{"compound": "AuSeO4", "space_group": "#2", "method": "r²SCAN+rVV10", "remark": "without LO-TO splitting", "highest zone-center phonon frequency [cm⁻¹]": 944}
{"compound": "Ba3GeO", "space_group": "#74", "method": "r²SCAN+rVV10", "remark": "has imaginary modes; without LO-TO splitting", "highest zone-center phonon frequency [cm⁻¹]": 314}
{"compound": "Ca2V(PO4)(P2O7)", "space_group": "P21/c", "method": "r²SCAN+U", "remark": "without LO-TO splitting", "highest zone-center phonon frequency [cm⁻¹]": 1234}
{"compound": "strontium bismuth tantalum oxide (SrBi2Ta2O9)", "space_group": "#41", "method": "r²SCAN", "remark": "has imaginary modes; without LO-TO splitting", "highest zone-center phonon frequency [cm⁻¹]": 937}
{"compound": "MgZr2N", "space_group": "R-3m", "method": "r²SCAN", "remark": "without LO-TO splitting", "highest zone-center phonon frequency [cm⁻¹]": 508}
{"compound": "T′-La2CuO4", "space_group": "#139", "measured": "La2CuO4 (Cmce): highest zone-centre phonon 684 cm⁻¹ (10 K, infrared reflectance with Kramers-Kronig analysis)", "method": "r²SCAN", "remark": "without LO-TO splitting", "highest zone-center phonon frequency [cm⁻¹]": 493}
{"compound": "Y3BiO6", "space_group": "R-3", "method": "r²SCAN", "remark": "without LO-TO splitting", "highest zone-center phonon frequency [cm⁻¹]": 576}
{"compound": "Sr3La4O9", "space_group": "Cc", "method": "r²SCAN", "remark": "without LO-TO splitting", "highest zone-center phonon frequency [cm⁻¹]": 514}
{"compound": "WTe2", "space_group": "P-6m2", "method": "r²SCAN+rVV10", "remark": "without LO-TO splitting", "highest zone-center phonon frequency [cm⁻¹]": 247}
{"compound": "Ba2MnInSe5", "space_group": "Cmc21", "method": "r²SCAN+rVV10", "remark": "without LO-TO splitting", "highest zone-center phonon frequency [cm⁻¹]": 261}
{"compound": "barium lanthanum fluoride (BaLa2F8)", "space_group": "#12", "method": "r²SCAN", "remark": "without LO-TO splitting", "highest zone-center phonon frequency [cm⁻¹]": 414}
{"compound": "V2GaC MAX phase", "method": "r²SCAN", "remark": "without LO-TO splitting", "highest zone-center phonon frequency [cm⁻¹]": 699}
{"compound": "strontium bismuth oxide (SrBi2O4)", "space_group": "#80", "method": "r²SCAN", "remark": "without LO-TO splitting", "highest zone-center phonon frequency [cm⁻¹]": 526}
{"compound": "BaCuAsS4", "space_group": "#82", "method": "r²SCAN+rVV10", "remark": "without LO-TO splitting", "highest zone-center phonon frequency [cm⁻¹]": 381}
{"compound": "yttrium chromium oxide (YCrO3)", "space_group": "#167", "method": "r²SCAN+U", "remark": "has imaginary modes; without LO-TO splitting", "highest zone-center phonon frequency [cm⁻¹]": 751}
{"compound": "KCd(CO3)F", "space_group": "#188", "measured": "highest zone-centre phonon 1432 cm⁻¹ (the peak of a broad band, by infrared spectroscopy, on a powder in KBr)", "method": "r²SCAN", "remark": "without LO-TO splitting", "highest zone-center phonon frequency [cm⁻¹]": 1441}